## wolframite-type ScNbO4 (space group P2/c), start: r²SCAN
GW (G0W0@r2SCAN) results
calculated VBM–CBM gap: 5.48 eV
experimental value: band gap = 4.8 eV (monoclinic wolframite-type, powder, UV-vis diffuse reflectance)

## Ag₄BiIn₃O₃₂Se₈ (space group C2/m)
r2SCANh results
calculated VBM–CBM gap: 2.81 eV

## InGaSeS (space group P-3m1)
HSE06 hybrid DFT results
calculated VBM–CBM gap: 1.70 eV

## Ga₂O₆Sr₃ (space group I4/mmm)
PBE0 results
calculated VBM–CBM gap: 3.58 eV

## CaCd₃O₄ (space group I4/mmm)
HSE06 hybrid DFT results
calculated VBM–CBM gap: 1.49 eV

## ZnIn2SnSb4 (space group I-42m)
HSE06 with spin-orbit coupling results
calculated VBM–CBM gap: 0.15 eV

## BaO₃Zn₂ (space group Immm)
G0W0 with spin-orbit coupling results
calculated VBM–CBM gap: 3.57 eV

## Ti4In2CO (space group P-3m1)
HSE06 hybrid DFT results
calculated VBM–CBM gap: 0.00 eV

## Ag₇F₄₈GaK₂₄ (space group P-1)
HSE06 hybrid DFT results
calculated VBM–CBM gap: 2.78 eV

## hexagonal antiperovskite Ba3SbN (space group P63/mmc)
r2SCANh results
calculated VBM–CBM gap: 1.60 eV

## Ta4Nb7O24(PO4)F4 (space group Cmm2)
HSE06 hybrid DFT results
calculated VBM–CBM gap: 3.37 eV

## Cl₅LaTl₂ (space group Pnma)
HSE06 hybrid DFT results
calculated VBM–CBM gap: 4.66 eV